Computed values

## MgSr3GeP4 (space group C2)
DFT-r2SCAN results
net spin moment: 0.00 μB per atom

## Mg5O3 (space group P-3m1)
DFT-r2SCAN results
volume: 12.3 Å³/atom

## Ba3Fe3CrW3O18 (space group P3)
r2SCAN+U results
volume: 13.4 Å³/atom

## Sc4B3Bi (space group P321)
DFT-r2SCAN results
remark: the magnetic order is undecided
net spin moment: 0.19 μB per atom

## Hg2MgSe3 (space group Imm2)
r2SCAN+rVV10 results
compression modulus: 52 GPa

## (103) MgBaSbF surface (space group P4/nmm)
DFT-r2SCAN results
surface energy per unit area: 0.58 J/m²

## double perovskite WFeSr2O6
DFT-r2SCAN results
volume: 12.4 Å³/atom
expt.: volume = 12.57 Å³/atom (diffraction)

## IrThRb2O6 (space group P63mc)
DFT-r2SCAN results
theoretical density: 6.61 g cm⁻³
formation energy with respect to competing phases: 96 meV atom⁻¹
cohesive energy Ec: 5.20 eV atom⁻¹

## BiPtLa2Sb (space group P-6m2)
r2SCAN+D4 results
volume: 30.6 Å³/atom

## FeSrBa2N3 (space group P61)
DFT-r2SCAN results
formation energy per atom: -0.75 eV atom⁻¹

## Sc2TiSi (space group Pbcm)
DFT-r2SCAN results
volume: 20.0 Å³/atom

## AgCsI2 (space group C2/c)
DFT-r2SCAN results
compression modulus: 11 GPa

## Cr2N (space group P-31m)
DFT-r2SCAN results
formation energy per atom: -0.44 eV atom⁻¹
expt.: formation enthalpy = -25.2 kcal/mol (hexagonal)

## orthorhombic CuGeO3 (space group Pmma)
DFT-r2SCAN results
theoretical density: 5.03 g cm⁻³
cohesive energy Ec: 4.62 eV atom⁻¹
expt.: density = 5.1 g/cm³ (300 K)

## MnNb3 (space group Pm-3n), double counting: fixed, bands: pbesol, kelvin: 300
PBEsol+DMFT at 300 K with a fixed double counting results
spectral weight on magnetic ions normalised to the total at the poorer edge of the DMFT energy gap, assigned 0 if there is no gap or a broad band sets it: 0.00 %

## SrMnWO6 (space group P6322)
r2SCAN+U results
calculated bandgap energy: 2.76 eV

## MnCu2 (space group P-3m1)
DFT-r2SCAN results
volume: 12.4 Å³/atom

## MoNi2O5 (space group I41/amd)
DFT-r2SCAN results
modulus of rigidity: 51 GPa
elastic modulus (E): 135 GPa

## Mo9WNb8Li8B54 (space group P31m)
DFT-r2SCAN results
theoretical density: 5.80 g cm⁻³
formation energy with respect to competing phases: 6 meV atom⁻¹
cohesive energy Ec: 6.28 eV atom⁻¹
electronic DOS g(EF): 0.08 per eV per atom

## CsRbAg2N2O6F2 (space group P-6m2)
DFT-r2SCAN results
volume: 17.0 Å³/atom

## Pb2NiSi2O7Br (space group P4bm)
DFT-HSE06 results
calculated lowest direct bandgap: 1.85 eV
theoretical density: 6.31 g cm⁻³
formation energy with respect to competing phases: 114 meV atom⁻¹

## IrPtBr7 (space group C2/m)
r2SCAN+rVV10 results
theoretical density: 6.48 g cm⁻³
formation energy with respect to competing phases: 5 meV atom⁻¹

## CrNiLu2O6 (space group P21/c)
r2SCAN+U results
theoretical density: 8.73 g cm⁻³
formation energy with respect to competing phases: 11 meV atom⁻¹

## MgCu4O3 (space group Immm)
DFT-r2SCAN results
theoretical density: 5.83 g cm⁻³
formation energy with respect to competing phases: 251 meV atom⁻¹
cohesive energy Ec: 4.10 eV atom⁻¹
electronic DOS g(EF): 0.30 per eV per atom

## Lu2CuFeO5 (space group R3m)
r2SCANh results
formation energy per atom: -2.73 eV atom⁻¹

## NiMn3N antiperovskite
DFT-r2SCAN results
formation energy per atom: -0.36 eV atom⁻¹

## AuAl (space group Pnma)
DFT-r2SCAN results
compression modulus: 116 GPa

## TiGe3N5 (space group P21/m)
DFT-r2SCAN results
formation energy per atom: -0.46 eV atom⁻¹

## Co4HfLu (space group F-43m)
DFT-r2SCAN results
theoretical density: 11.61 g cm⁻³
formation energy with respect to competing phases: 39 meV atom⁻¹
cohesive energy Ec: 5.13 eV atom⁻¹
electronic DOS g(EF): 0.91 per eV per atom

## Mn11Nb2Hf6 (space group P-6m2), double counting: fixed, bands: r2scan, kelvin: 600
r2SCAN+DMFT at 600 K with a fixed double counting, paramagnetic results
energy gap from paramagnetic DMFT: 0.0 eV
DMFT mass enhancement 1/Z: 1.42

## NiFe2O4 (space group Ima2)
r2SCAN+U results
maximum on-site magnetic moment: 4.00 μ_B
saturation magnetization: 1.24 T
lowest energy among non-FM spin configurations, referenced to FM: -58 meV per magnetic atom
expt.: NiFe2O4 (inverse spinel, Fd-3m): ordered moment = 4.73 μB (for Fe, octahedral B site, neutron diffraction); NiFe2O4 (spinel, Fd-3m): saturation magnetisation = 0.34 T (saturation)

## (001) beta-Mg2SiO4 surface
DFT-r2SCAN results
IP: 6.95 eV